Computed values

DFT (r2SCAN) run on BaSrHf2O6 (space group I-42m) finished: effective mass of electrons = 0.64 m0
DFT (PBE) run on Sr2ZrO4 (space group Pbam), +1% biaxial strain in the (010) plane finished: effective mass of electrons = 0.71 m0
DFT-LDA run on TiLi5P3 (space group C2/c) finished: effective mass of electrons = 0.58 m0
DFT (r2SCAN) run on La2NAs (space group P3m1) finished: effective mass of electrons = 0.37 m0
RPBE run on Al2BiLuO6 (space group R32) finished: effective mass of electrons = 0.41 m0
DFT (PBEsol) run on PbHfBa2O6 (space group P4/mmm) finished: effective mass of electrons = 0.19 m0
LAK run on Al2GaYN4 (space group C2/m), -0.5% axial strain in the [100] direction (remark: doubtful: it relaxed to a cell whose proportions differ from the given one's by over 8%) finished: effective mass of electrons = 0.28 m0
DFT (PBE) run on GaInZn3O6 (space group R3m) finished: effective mass of electrons = 0.19 m0 [experimental value: GaInZn3O6 (R-3m): electron mass = 0.2 m_e (Seebeck coefficient against carrier density)]
DFT (PBEsol) run on TiZrBa2O6 (space group Fm-3m), +1.5% equibiaxial strain in (001) finished: effective mass of electrons = 0.61 m0
rVV10 run on WSeTe (space group Cm), -1.6% equibiaxial strain in (001) finished: effective mass of electrons = 0.51 m0
DFT (PBE) run on LiAsF6 (space group R-3), +2% biaxial strain in the (10-10) plane finished: effective mass of electrons = 1.27 m0
mBJ run on SnHf2SiO8 (space group I-4m2) finished: effective mass of electrons = 0.71 m0
WC run on WZ indium phosphide finished: effective mass of electrons = 0.03 m0 [experimental value: InP (P63mc): electron mass = 0.078 m_e (nanostructure, along c, magneto-photoluminescence up to 29 T)]
DFT (r2SCAN) run on La3AlO6 (space group Amm2) (remark: doubtful) finished: effective mass of electrons = 0.99 m0
DFT (PBE) run on cubic BaZrO3 (space group Pm-3m) finished: effective mass of electrons = 0.50 m0
DFT (PBE) run on CuLi2TeS3I (space group Cm), +2% (010) biaxial strain, out-of-plane dimension fixed finished: effective mass of electrons = 0.41 m0
DFT (PBEsol) run on beta-Si3N4 (space group P63/m), +3.6% uniaxial strain along [1-100], other dimensions held (remark: doubtful) finished: effective mass of electrons = 0.69 m0 [experimental value: Si3N4 (amorphous): electron mass = 0.5 m_e (film, approximate value)]
rev-vdW-DF2 run on WMo3SeTe7 (space group P3m1), +1.5% biaxial strain in the (0001) plane (remark: doubtful: the gap is so narrow that the bands may be inverted) finished: effective mass of electrons = 0.46 m0
mBJ run on perovskite MgGeO3 (space group Pnma), +3% uniaxial strain along [001], other dimensions held finished: effective mass of electrons = 0.45 m0
DFT (PBEsol) run on Ge3Hf3N8 (space group Pm) finished: effective mass of electrons = 0.30 m0
DFT (r2SCAN) run on AlGa2ScN4 (space group P3m1) finished: effective mass of electrons = 0.24 m0
DFT (PBE) run on FeSi-type ruthenium monosilicide (space group P213) (remark: doubtful: the gap is so narrow that the bands may be inverted) finished: effective mass of electrons = 1.01 m0
DFT-LDA run on hydrogen (H) (space group Cmmm) finished: effective mass of electrons = 0.47 m0
DFT (PBE) run on delafossite AgTaN2 (space group R-3m), -1% biaxial strain in the (0001) plane finished: effective mass of electrons = 0.33 m0
AM05 run on ordered Ga0.4Al0.6As (space group I-4m2), +1.6% equibiaxial strain in (001) finished: effective mass of electrons = 0.06 m0
DFT-LDA run on MgSc2O4 (space group R3m) finished: effective mass of electrons = 0.81 m0
DFT (PBEsol) run on silver carbonate (Ag2CO3) (space group C2/m), using the Na2CO3 cell parameters finished: effective mass of electrons = 0.47 m0
DFT (PBEsol) run on ZrLa2CaO6 (space group P21/c) (remark: doubtful) finished: effective mass of electrons = 1.08 m0
vdW-DF-cx run on ZrHf2SiO8 (space group I-4m2), -0.75% equibiaxial strain in (001) finished: effective mass of electrons = 0.57 m0
DFT (r2SCAN) run on WMoZn6N8 (space group Pm), +1% equibiaxial strain in (010) (remark: doubtful) finished: effective mass of electrons = 1.57 m0
PW91 run on aluminium vanadate (AlVO4) (space group I-4m2), -0.5% equibiaxial strain in (100) (remark: doubtful) finished: effective mass of electrons = 0.42 m0
GLLB-SC run on SnGeBi4S8 (space group C2/m) finished: effective mass of electrons = 0.26 m0